First-principles data

| formula | symmetry | case | theory | result | observed |
|---|---|---|---|---|---|
| epsilon-Bi₂O₃ | - | - | GGA-PBEsol | calculated lowest direct bandgap 2.240 eV | Bi2O3 (β, tetragonal, P-421c): band gap 2.58 eV |
| Mo₃WSe₃Te₅ | P3m1, no. 156 | under biaxial strain of -3% in the (0001) plane | HSE03 | calculated lowest direct bandgap 1.288 eV | - |
| Bi₂OS₂ | P4/nmm, no. 129 | -2.25% (001) biaxial strain, out-of-plane dimension fixed | HSE06+D3 | calculated lowest direct bandgap 1.293 eV; E_strained − E_unstrained 17.11 meV atom⁻¹; mean biaxial stress (tension positive) -5.698 GPa | Bi2OS2 (P4/nmm): optical gap 0.99 eV (from a Tauc plot that assumes a direct transition, at an unstated temperature, by diffuse reflectance, on a powder) |
| MgRb₂IBr₃ | Immm, no. 71 | at p = 1.5 GPa | HSE06 | calculated lowest direct bandgap 4.919 eV; median optical transition energy E_med 9.383 eV | - |